| compound | space group | system | measured | functional | remark | result |
|---|---|---|---|---|---|---|
| LaSc2Ga4(100) | Immm, #71 | 6.1 Å slab | - | HSE06 | doubtful: it includes the strain energy of another functional's geometry | surface energy per unit area 1.35 J m-2 |
| WAl5 | P6322, #182 | - | - | SCAN+rVV10 | - | average DOS within approximately ±0.4 eV of the Fermi level 0.172 states/eV per atom |
| BaCu2Al | R-3m, #166 | - | - | BEEF-vdW | - | average DOS within approximately ±0.2 eV of the Fermi level 0.527 states/eV per atom; average v_F 5.693 10⁵ m/s |
| EuIn2O4 | C2/m | - | - | PET-OMat-S (machine-learned potential) | - | atomic volume 16.0 Å³ per atom |
| SrRhAuGa2 | P4/nmm | (110) surface, 6.5 Å film | - | r2SCAN+D3(BJ)-ATM | - | vacuum work function 3.60 eV |
| Ta2Nb2Mn | I4/mmm, #139 | - | - | optB86b-vdW | - | average DOS within approximately ±0.4 eV of the Fermi level 0.896 states/eV per atom |
| Tl2ZrBr6 | - | (001) slab, ca. 12 Å thick, in the ordered crystal's own setting, outermost Br sites occupied by I | - | LDA | - | calculated minimum vertical band gap 2.164 eV |
| Ga5PAs3Sb | R3m, #160 | Si-for-As substitution (Si_As) (site 1 of 3), 1 in every 12 substituted | - | HSE06 | doubtful: it includes the strain energy of another functional's geometry | substitution energy E_sub 1.30 eV |
| ScRu2CoGa4 | R-3m | (11-20) surface, 4.2 Å film | - | r2SCAN | - | surface energy per unit area 1.33 J m-2 |
| Sc2As(10-10) | P-62m, #189 | 6.3 Å slab | - | HSEsol | - | vacuum work function 3.50 eV |
| In4N2AsSb | Pmm2, #25 | - | - | r2SCAN+SOC | - | average DOS within approximately ±0.4 eV of the Fermi level 0.188 states/eV per atom |
| SrLaNSe | Pca21, #29 | - | - | PBEsol | - | formation energy from the elements -1.62 eV per atom |
| TlSbTeO6 | P312 | (11-20) surface, 10.6 Å film | - | HISS | doubtful: it includes the strain energy of another functional's geometry | surface energy per unit area 0.86 J m-2 |
| MoVS2Se2 | Pm | - | - | r2SCAN | - | average DOS within approximately ±0.4 eV of the Fermi level 0.124 states/eV per atom; spin polarisation in the vicinity of the Fermi level -44.45 %; maximum local spin moment 1.022 Bohr magnetons |
| Zr2S3Se | C2/m, #12 | - | - | HSE06+D3 | - | calculated band gap 1.41 eV |
| Co8Si | I4/mmm, #139 | - | - | optPBE-vdW | - | calculated band gap 0.00 eV |
| TiHf2NbC4 | P2/m, #10 | neutral Hf on the Nb site (Hf_Nb), 32-atom supercell | - | PBEsol | - | average DOS within approximately ±0.4 eV of the Fermi level 0.214 states/eV per atom |
| Al5N4As | Cm, #8 | neutral Al monovacancy (V_Al) (next to 4 N), 30-site supercell, all Δμ = 0 relative to the elemental phases | - | r2SCAN | - | energy of formation 5.87 eV |
| PbCO3 (lead(II) carbonate) | R32, #155 | - | PbCO3 (Pnma): volume 13.54 Å³/atom (diffraction) | HSE06 | - | atomic volume 15.1 Å³ per atom |
| Sc5Co2In4 | Pbam, #55 | - | a = 7.594, b = 17.34, c = 3.313 Å (single crystal, 296 K, single-crystal X-ray diffraction, on the paper's own axes) | r2SCAN | - | lattice parameter a 7.571 Å; lattice constant b 17.29 Å; c lattice constant 3.287 Å; density 6.188 g/cm^3; ⟨d_NN⟩ 2.708 Å; minimum nearest-neighbour distance 2.530 Å |
| Mg2Cd2S3Se | Cm, #8 | neutral Mg monovacancy (V_Mg) (next to 4 S), 32-atom supercell | - | HSE06 | - | calculated widest gap in the density of states around E_F 1.893 eV; calculated highest occupied to lowest unoccupied eigenvalue gap 0.130 eV; total magnetic moment per cell 2 Bohr magnetons; maximum local spin moment 0.389 Bohr magnetons |
| Zn2GaPN4 | Pmn21 | - | - | PBEsol | - | static relative permittivity 10.3 |
| AgBi3S5 | C2/m | Sb substituting for Bi (site 1 of 3), 1 in 18 | - | revTPSS | doubtful: it includes the strain energy of another functional's geometry | substitution energy E_sub 0.40 eV |
| SrPdAg | Imma, #74 | - | - | LAK | - | average DOS within approximately ±0.4 eV of the Fermi level 0.332 states/eV per atom |